Calculations on CuGaSnS4 (I-4) with DD-RSH-CAM yield a calculated DD-RSH-CAM band gap of 2.83 eV.
With r2SCAN+rVV10, we obtain for zinc-blende aluminum monophosphide (F-43m) a mass per unit volume of 2.35 g/cm3, an E<sub>compound</sub> − E<sub>competing</sub> phases of -561 meV/atom and an atomization energy per atom of 4.37 eV per atom. Experiment gives AlP (F-43m) a density of 2.38 g/cm³ (298 K) and a cohesive energy of 4.26 eV per atom.
With r2SCAN+rVV10, we obtain for Zn<sub>2</sub>CdMgTe<sub>4</sub> (I-42m) (remark: no self-trapped carrier was found) a hole self-trapping energy of 0.00 eV.
Calculations on MgGa2SnN4 (Pmn21) with r2SCAN yield a mass per unit volume of 5.58 g/cm3, an E<sub>compound</sub> − E<sub>competing</sub> phases of 20 meV/atom and an atomization energy per atom of 4.26 eV per atom.
With DD-r2SCANH with spin-orbit coupling, we obtain for LaCuTeSe (P21/c) a calculated energy band gap of 0.91 eV.
With r2SCAN, we obtain for the (010) PtU surface (Cmcm) a γ<sub>surf</sub> of 1.10 J m⁻².
Calculations on BaSn(BO3)2 (R-3) with HSE06 with spin-orbit coupling where it matters, over all directions yield a CBM effective mass of 0.68 m₀.
Calculations on Zr<sub>3</sub>Si (P4<sub>2</sub>/n) with r2SCAN (remark: −3.30 eV on another face) yield an E<sub>ads</sub>(F) from r2SCAN of -3.031 eV.
Calculations on Sn<sub>6</sub>MnLa<sub>17</sub>O<sub>36</sub> (P1) with r2SCAN yield a calculated energy band gap of 0.91 eV.
With r2SCAN+rVV10, we obtain for the (102) MgAg<sub>2</sub>SiTe<sub>4</sub> surface (I-4) (remark: a learned potential puts a cut that couldn't be used 0.07 J/m² lower) an ionization potential (semilocal DFT) of 5.53 eV and an electron affinity (semilocal DFT) of 4.20 eV.
Calculations on ScSI (Pmmn) with DD-r2SCANH with spin-orbit coupling yield a DD-r2SCANH minimum direct gap minus fundamental gap of 0.14 eV.
With a Pourbaix diagram (r2SCAN, with tabulated energies of ions and oxides), we obtain for cubic perovskite SrFeO3 (Pm-3m) (pH: 0) a Pourbaix decomposition energy at pH 0 and 1.4 V of 0.37 eV per atom, a fraction of non-O, non-H atoms dissolved or released as gas at pH 0 and 1.4 V of 100 % and a volume ratio of oxygen-containing solid products to the parent phase at pH 0 and 1.4 V of 0.0.
With BEEF-vdW, on RPBE's structures, we obtain for the (31-2) Ti<sub>3</sub>Hf<sub>2</sub>C<sub>4</sub> surface (C2/m) (slab: large) a ΔE<sub>ads</sub> of Cl* (DFT, BEEF-vdW) of -2.49 eV.
With r2SCAN, we obtain for Ho3TaO7 (C2221) (remark: without LO-TO splitting) a highest-frequency Γ mode without LO–TO splitting of 898 cm-1.
Calculations on W<sub>3</sub>Si<sub>4</sub> (I4/mmm) with LDA yield a mass per unit volume of 11.71 g/cm3, an E<sub>compound</sub> − E<sub>competing</sub> phases of -7 meV/atom and a Fermi-level density of states of 0.15 per eV per atom.
With r2SCAN, we obtain for a dilute Se dopant in Ti<sub>6</sub>CN (P-31c) a solution energy of Se on the C site of -1.40 eV, a solution energy of Se on the C site at saturation of 1.43 eV and a relaxation volume of Se on the C site of 14.1 Å^3.
Calculations on RhSbAs (P2<sub>1</sub>/c) with r2SCAN yield a heat of formation of -0.56 eV per atom.
Calculations on WTaAgO<sub>6</sub> (R3) with HSE06 yield a calculated direct band gap of 3.12 eV.
With HSE06, we obtain for ordered Sc<sub>0.25</sub>Ga<sub>0.75</sub>N (Cm) a calculated energy band gap of 3.43 eV.
Calculations on the (111) surface of Ta5GaSn2 (I4/mcm) with r2SCAN (remark: perhaps lowered by a distortion) yield a γ<sub>surf</sub> of 2.03 J m⁻².
Calculations on Mn<sub>3</sub>Ti (Cm) with r2SCAN yield a shear modulus of 85 GPa and a modulus of elasticity in tension of 184 GPa.
Calculations on N in an interstitial position in NbZr<sub>5</sub>C<sub>6</sub> (C2/m) with r2SCAN yield a change in the cell's net magnetic moment due to a single nitrogen interstitial of 0.00 Bohr magnetons.
Calculations on the (10-12) Zr<sub>5</sub>Ge<sub>3</sub> surface (P6<sub>3</sub>/mcm) with r2SCAN yield an E<sub>vac</sub> − E<sub>F</sub> of 3.82 eV.
Calculations on Cd<sub>5</sub>OS<sub>4</sub> (I-4m2) with DD-RSH-CAM with spin-orbit coupling yield a calculated energy band gap of 2.25 eV.